formula; space group; case; method; computed band gap [eV]; observed
wurtzite ZnO; P6₃mc, hexagonal; -; GGA-PBEsol; 0.72; band gap 3.2 eV (bulk)
SrTi2SnO6; P4/mmm; -; SCAN; 1.87; -
rock-salt SrTe; Fm-3m; +3% biaxial strain in the (001) plane; GGA-PBE; 1.85; unstrained SrTe (Fm-3m): smallest direct gap 3.6 eV (optical spectroscopy)
NaGa2; I4/mmm; -; r²SCAN; 0.00; -
MnCoSSe; -; 2D sheet; r²SCAN; 0.00; -
Sc₂InN₃; Immm, orthorhombic; -3.6% uniaxial deformation along [100]; LDA; 0.80; -
defect chalcopyrite HgAl₂Se₄; I4̄, tetragonal; pressure: 2 GPa; PBE0; 3.23; -
ordered Mg₀.₂₅Zn₀.₇₅O; Cm, monoclinic; pressure: 7.5 GPa; PW91; 1.48; Mg0.25Zn0.75O (alloy, wurtzite, P63mc): band gap 3.8 eV (film, 300 K, optical absorption)
BaSrTi₂O₆; P4/mmm, tetragonal; -; LDA; 1.81; Ba0.5Sr0.5TiO3 (alloy, Pm-3m): optical gap 3.96 eV (film)
In₂GaAlS₆; P6̄m2, hexagonal; -; LAK; 1.27; -
β-SiC; -; under +2.4% shear between [001] and [110]; B3LYP; 2.87; unstrained SiC (β, sphalerite, F-43m): band gap 2.3 eV (298 K)
AlH3; R-3c; +2% uniaxial strain along [0001]; HSE06@PBE; 3.06; unstrained AlH3 (R-3c): optical gap 3.72 eV (powder, UV-vis diffuse reflectance absorption edge)